GeI3Cl in R3m by DFT-HSE06 -> calculated smallest direct gap 2.01 eV
LiMn2CuAs2 in P4222 by a study of an altermagnet's splitting in HSE06 (with r2SCAN's k-mesh correction) (remark: from a coarse k-mesh) -> average altermagnetic spin splitting (HSE06) 0.075 eV
Cs8Mn2S9 in P1 by DFT-r2SCAN -> net spin moment 0.00 μB/atom
Y2C2Te in C2/m by PBEsol, harmonic -> PBEsol frequency of the lowest zone-center optical mode (imaginary given as negative) 107 1/cm, GGA-PBEsol frequency of the top Gamma-point phonon excluding the LO shift 1502 1/cm, lowest cell-doubling zone-boundary phonon frequency from PBEsol (imaginary frequencies given as negative) 59 1/cm, GGA-PBEsol frequency of the leading phonon instability (negative, 0 if absent) 0 1/cm, highest phonon frequency calculated with PBEsol 1502 1/cm, mean vibrational frequency calculated with the PBEsol functional 303 1/cm
YInSe2 in R-3m by DFT-HSE06 -> net spin moment 0.00 μB/atom
La2MgMnO6 in I4/m by DFT-PBE -> E_f -2.85 eV per atom
Ag3Ni2F7 in C2/m by r2SCAN+U -> calculated smallest direct gap 1.18 eV
chromium(II) chloride (CrCl2) in P21/m by r2SCAN+U+rVV10 -> cell volume per atom 23.4 A^3/atom [measured: CrCl2 (Pnnm): volume 22.88 Å³/atom (diffraction)]
Fe9Si3O16 in Pm by r2SCAN+U -> cell volume per atom 10.2 A^3/atom
NaNiBO3 in P213 by r2SCAN+U -> mass density 3.48 g/cm³, signed distance to the hull of all other phases (positive above) 66 meV/atom
ReCoOsB2 in Imm2 by DFT-r2SCAN -> mass density 15.49 g/cm³, signed distance to the hull of all other phases (positive above) 197 meV/atom, cohesive energy per atom 6.64 eV per atom, DOS at the Fermi level 0.55 per eV per atom
TiSi5O12 in P1 by DFT-r2SCAN -> E_f -3.03 eV per atom
NaTaWH6 in F-43m by DFT-HSE06 -> calculated smallest direct gap 1.86 eV
Cs2CuVS4 in Imm2 by r2SCAN+rVV10 -> calculated smallest direct gap 1.68 eV
Mg4NiSiH4 in Pmm2 by DFT-r2SCAN -> mass density 2.45 g/cm³, signed distance to the hull of all other phases (positive above) 42 meV/atom, cohesive energy per atom 2.80 eV per atom
magnesium perchlorate (Mg(ClO4)2) in P-3 by DFT-HSE06 -> calculated smallest direct gap 7.80 eV